Calculated properties

[r2SCAN] cubic BaSnO3 (space group Pm-3m): a-axis length = 4.131 Å, crystal density = 7.160 g/cc, mean distance to the closest neighbouring atom = 2.237 Å, mean Sn–neighbor distance (6 nearest neighbors) = 2.066 Å [measured: a = 4.13 Å (powder XRD), density 7.23 g/cm³ (cubic perovskite, calculated from measured lattice constant)]
[HSE06] CsPbAs (space group R3m): a-axis length = 4.378 Å, c = 20.69 Å, crystal density = 6.020 g/cc, mean distance to the closest neighbouring atom = 3.063 Å, mean As–neighbor distance (3 nearest neighbors) = 2.847 Å
[r2SCAN+rVV10] SnZnS2, sheet, two layers, turned 180°, S over S: a-axis length = 3.793 Å, mean distance to the closest neighbouring atom = 2.427 Å, out-of-plane distance between the outermost atoms = 12.46 Å, center-to-center interlayer distance = 7.878 Å
[PBEsol] BaCa2Mg (space group P4mm): a-axis length = 4.170 Å, c = 9.155 Å, crystal density = 2.522 g/cc, mean distance to the closest neighbouring atom = 3.562 Å, mean Ca–neighbor distance (13 nearest neighbors) = 3.904 Å
[r2SCAN+rVV10] TiSe2 (space group R-3m): a-axis length = 3.544 Å, c = 37.09 Å, crystal density = 5.081 g/cc, mean distance to the closest neighbouring atom = 2.551 Å, mean Se–neighbor distance (3 nearest neighbors) = 2.552 Å [measured: TiSe2 (hexagonal, P-3m1): density 5.26 g/cm³]
[r2SCAN] Hf2RhAu3 (space group P4mm): a-axis length = 3.497 Å, c = 8.682 Å, crystal density = 16.44 g/cc, mean distance to the closest neighbouring atom = 2.816 Å, mean Hf–neighbor distance (10 nearest neighbors) = 2.866 Å
[r2SCAN] Ca2CuZn4Ge3 (space group P-4m2): a-axis length = 4.127 Å, c = 10.72 Å, crystal density = 5.668 g/cc, mean distance to the closest neighbouring atom = 2.620 Å, mean Ca–neighbor distance (16 nearest neighbors) = 3.273 Å
[r2SCAN+D3(BJ)] WSTe, two-dimensional crystal, parallel-stacked bilayer, S on top of W: a-axis length = 3.347 Å, mean distance to the closest neighbouring atom = 2.523 Å, out-of-plane distance between the outermost atoms = 10.00 Å, center-to-center interlayer distance = 6.632 Å